Computed values

Crystal & Symmetry & System & Method & Result & experiment \\
\hline
pentacopper silicide (Cu$_5$Si) & P-62m & - & r2SCAN meta-GGA & lowest plasmon energy ħω_pl 15.98 eV; spectral width of the hyperbolic regime 0.00 eV & - \\
AgCuZnSnSe$_4$ & I-4 & - & GW (G0W0@HSE06) & calculated band gap 1.1 eV & AgCuZnSnSe4 (alloy, I-4): band gap = 1.12 eV (film) \\
Ba$_3$Ta$_6$Si$_4$O$_{26}$ & P-62m & at T = 300 K & r2SCAN meta-GGA & lattice thermal conductivity including grain-boundary scattering (100 nm grains) 2.3 W/(m K); heat-capacity-weighted mean anharmonic linewidth relative to frequency (%) 2.8 & - \\
Na$_3$TlCe$_2$Se$_6$ & C2/m & - & r2SCAN+rVV10 & 4f orbital population per Ce atom (occupied states) 1.1; centre of gravity of the occupied Ce 4f states with respect to the Fermi energy -0.45 eV & - \\